{"formula": "Ca3Cu2FeO6", "sg": "P4/mmm", "case": "+0.5% biaxial strain in the (001) plane", "xc": "DFT (PBEsol)", "volume per atom [Å^3/atom]": 11.7}
{"formula": "ordered HgS0.5Se0.5", "sg": "P3m1", "case": "+1% biaxial strain in the (0001) plane", "xc": "Stillinger-Weber (force field)", "volume per atom [Å^3/atom]": 26.9}
{"formula": "As2 B3 Ga1 Sb2", "sg": "P3m1", "case": "at 4 GPa", "xc": "DFT (PBEsol)", "volume per atom [Å^3/atom]": 17.2}
{"formula": "Cu1 Pt1", "sg": "P4/mmm", "case": "at 9 GPa", "xc": "WC", "volume per atom [Å^3/atom]": 12.8}
{"formula": "Al3 As5 Ga3 Sb1", "sg": "P3m1", "case": "-3% biaxial strain in the (10-10) plane", "xc": "SevenNet-l3i5 (machine-learned potential)", "volume per atom [Å^3/atom]": 24.0}
{"formula": "As4 In5 N1", "sg": "R3m", "xc": "DFT-LDA", "volume per atom [Å^3/atom]": 25.0}
{"formula": "Hg5Se2Te3", "sg": "R3m", "case": "+2% biaxial strain in the (001) plane", "xc": "DFT (PBE)", "volume per atom [Å^3/atom]": 35.2}
{"formula": "Au1 Pd2", "sg": "Cmcm", "case": "at 8 GPa", "xc": "vdW-DF-C09", "volume per atom [Å^3/atom]": 14.9}
{"formula": "Cd1 F4 In2", "sg": "I4/mmm", "xc": "CHGNet 0.3.0 (machine-learned potential)", "volume per atom [Å^3/atom]": 19.3}
{"formula": "Ag2ClBr", "sg": "Imma", "xc": "DFT (PBE)", "volume per atom [Å^3/atom]": 23.5}
{"formula": "NbW2Al6", "sg": "C222", "xc": "r2SCAN meta-GGA", "volume per atom [Å^3/atom]": 15.6}
{"formula": "ordered ZnS0.5Se0.5", "sg": "P3m1", "case": "+3% biaxial strain in the (0001) plane", "xc": "SevenNet-l3i5 (machine-learned potential)", "volume per atom [Å^3/atom]": 22.9}
{"formula": "stannic oxide (SnO2)", "sg": "P3121", "xc": "DFT (PBEsol)", "volume per atom [Å^3/atom]": 16.5, "lab value": "SnO2 (P42/mnm): volume 11.91 Å³/atom (diffraction)"}
{"formula": "Cl6 Te1 Tl2", "sg": "Fm-3m", "xc": "DFT (PBEsol)", "volume per atom [Å^3/atom]": 28.0, "lab value": "volume 28.68 Å³/atom (diffraction)"}
{"formula": "Cd2 In1 O6 V1", "sg": "C2/m", "case": "-1% uniaxial strain along [001]", "xc": "DFT (PBEsol)", "volume per atom [Å^3/atom]": 11.6}
{"formula": "tetragonal barium titanium oxide", "sg": "P4mm", "case": "+1% uniaxial strain along [001]", "xc": "rigid-ion Morse (force field)", "remark": "doubtful", "volume per atom [Å^3/atom]": 12.9, "lab value": "unstrained BaTiO3 (P4mm): volume 12.81 Å³/atom (298 K, diffraction)"}
{"formula": "S3 Sn1 Zr1", "sg": "R3m", "xc": "DFT (PBEsol)", "volume per atom [Å^3/atom]": 25.5, "lab value": "S3 Sn1 Zr1 (Pnma): volume 23.63 Å³/atom (295 K, diffraction)"}
{"formula": "Hg7S5Se2", "sg": "I-4m2", "xc": "Stillinger-Weber (force field)", "volume per atom [Å^3/atom]": 25.9}
{"formula": "K3 Sr1", "sg": "Pm-3m", "xc": "r2SCAN meta-GGA", "volume per atom [Å^3/atom]": 70.5}
{"formula": "L12-ordered Fe3Pt", "case": "-1% uniaxial strain along [001]", "xc": "MEAM (force field)", "volume per atom [Å^3/atom]": 12.6, "lab value": "unstrained Fe3Pt (Pm-3m): volume 12.97 Å³/atom (diffraction)"}
{"formula": "spinel ZnCr2Se4", "case": "-0.8% uniaxial strain along [111]", "xc": "SevenNet-0 (machine-learned potential)", "volume per atom [Å^3/atom]": 21.3}
{"formula": "Ni1 Ti3", "sg": "R-3m", "xc": "PET-OMAD-S (machine-learned potential)", "volume per atom [Å^3/atom]": 14.8}
{"formula": "S4 Sn1 W1", "sg": "Imma", "case": "-1% biaxial strain in the (001) plane", "xc": "MACE-MPA-0 (machine-learned potential)", "volume per atom [Å^3/atom]": 21.9}
{"formula": "Gd1 Pt6 Zr1", "sg": "P63/mmc", "xc": "PBE+U", "volume per atom [Å^3/atom]": 17.2}
{"formula": "Ag1 As4 Co1", "sg": "P21/c", "xc": "vdW-DF-cx", "volume per atom [Å^3/atom]": 17.9}
{"formula": "Pb2 Se1 Sn1 Te2", "sg": "Cm", "case": "-2.25% biaxial strain in the (100) plane", "xc": "DFT (PBEsol)", "volume per atom [Å^3/atom]": 30.3}
{"formula": "C1 Si7", "sg": "R3", "xc": "CHGNet 0.3.0 (machine-learned potential)", "volume per atom [Å^3/atom]": 16.1}
{"formula": "Ge3 Pb1 Si2", "sg": "P3m1", "xc": "DFT (PBEsol)", "volume per atom [Å^3/atom]": 24.6}
{"formula": "ordered Sc0.6In0.2Ga0.2N", "sg": "I4mm", "xc": "DFT (PBEsol)", "volume per atom [Å^3/atom]": 11.2}
{"formula": "strontium titanium oxide (SrTiO3)", "sg": "P4mm", "xc": "CHGNet 0.3.0 (machine-learned potential)", "volume per atom [Å^3/atom]": 12.4, "lab value": "SrTiO3 (Pm-3m): volume 11.91 Å³/atom (diffraction)"}
{"formula": "ordered AlP0.5As0.5", "sg": "P3m1", "xc": "DFT (PBEsol)", "volume per atom [Å^3/atom]": 21.7}
{"formula": "C1 N3 Nb2 Ti2", "sg": "Pmmm", "case": "+1% biaxial strain in the (100) plane", "xc": "DFT (PBEsol)", "volume per atom [Å^3/atom]": 10.2}